First-principles data

Formula, Space group, Case, expt., Theory, Volume per atom [A^3/atom]
TlCr2, "I4/mmm, tetragonal", -, -, DFT-LDA, 14.3
PdSrP, "I4_1md, tetragonal", -1.5% uniaxial strain along [100], -, MS2, 21.5
Sc4GeO8, "C2/m, monoclinic", -, -, rigid-ion Morse (force field), 13.0
Y2CaTe3, "P-3m1, trigonal", -, -, rMS-RPBEl, 30.7
AgN2Te, "P-1, triclinic", -, -, r2SCAN+D3(BJ), 26.1
CuCaTeF, "P4/nmm, tetragonal", -1.5% biaxial strain in the (001) plane, -, GGA-PBEsol, 18.1
CaNa2GeCl6, "R3, rhombohedral", at 0.5 GPa, -, r²SCAN, 25.3
LaTaO4, Cmc21, -, volume 13.61 Å³/atom (diffraction), SG4, 13.5